Calculated properties

compound; symmetry; case; theory; remark; result; expt.
LiInO2; R-3m; +0.75% uniaxial strain along [0001]; DFT-PBEsol; -; "unit-cell edge length a 3.172 Å; unit-cell parameter c 15.07 Å; D_calc 5.832 g/cm^3; average nearest-neighbor distance ⟨d_NN⟩ 2.208 Å; shortest Li nearest-neighbour distance 2.247 Å; distance from lithium to the furthest atom in its first coordination sphere 2.247 Å"; -
bcc indium; -; -; DFT-PBE; -; "density of states within about 0.2 eV of the Fermi energy 0.481 states/eV per atom; Fermi-surface average of v_F 14.35 10⁵ m/s"; -
rock salt lithium fluoride; -; -; PBEsol0; -; calculated E_g (direct) 12.10 eV; band gap = 13.7 eV (single crystal, optical absorption)
wurtzite magnesium telluride; P63mc; +4.5% biaxial strain in the (10-10) plane; DFT-HSE06; -; calculated E_g (direct) 2.730 eV; unstrained MgTe (β, wurtzite, P63mc): band gap = 3.49 eV (direct)
Sc3InGa2N6; P3m1; -2.4% biaxial strain in the (0001) plane; DFT-PBEsol; -; average in-plane stress (σ_xx + σ_yy)/2 (tensile > 0) -12.82 GPa; -
orthorhombic hafnium lead silicide Hf2PbSi; Pmn21; -; DFT-PBE; -; mean atomic volume 21.1 Å3/atom; -
trigonal tin tungsten sulfide SnWS4; P3m1; -; rev-vdW-DF2; -; calculated bandgap energy 0.00 eV; -
VPtSi; F-43m; on the lattice of VCoSi; DFT-PBEsol; -; "average nearest-neighbor distance ⟨d_NN⟩ 2.327 Å; ⟨d_NN⟩ (Pt site, 8-fold coordination) 2.327 Å"; -
monoclinic ordered Ge0.25Si0.75; Cm; +0.75% uniaxial strain along [100]; Tersoff (force field); -; mean atomic volume 20.7 Å3/atom; -
trigonal ordered MnS0.5Se0.5; P3m1; -; MACE-MPA-0 (machine-learned potential); -; lowest optical phonon frequency at Γ (imaginary shown as negative) 35.29 cm^-1; -
ZrSnS4; P-3m1; on the lattice of ZrSnSe4; PBE+D3(BJ); -; "modulus of rigidity (Hill average) 15.94 GPa; Young's modulus E in the Hill approximation 36.17 GPa; stiffness matrix element C11 96.35 GPa; stiffness matrix element C12 15.96 GPa; stiffness matrix element C13 -0.59 GPa"; -
monoclinic Ag2BiAsS4; C2/m; -; PBEsol+D3; doubtful: the gap is so narrow that the bands may be crossed or inverted; calculated bandgap energy 0.09 eV; -
tetragonal strontium tantalum tin oxide Sr2TaSnO6; P4/mmm; -; PET-OMat-S (machine-learned potential); -; mean atomic volume 14.1 Å3/atom; -
KBr; F-43m; -; DFT-PBEsol; -; energy relative to the rock-salt phase 116.1 meV atom⁻¹; -
tetragonal BaTiO3; P4mm; +1.2% biaxial strain in the (110) plane; PET-OMAD-S (machine-learned potential); -; mean atomic volume 13.0 Å3/atom; unstrained BaTiO3 (P4mm): volume = 12.81 Å³/atom (298 K, diffraction)
Sc4AsN3; Cm; on the lattice of In4AsN3; LAK; -; calculated E_g (direct) 1.193 eV; -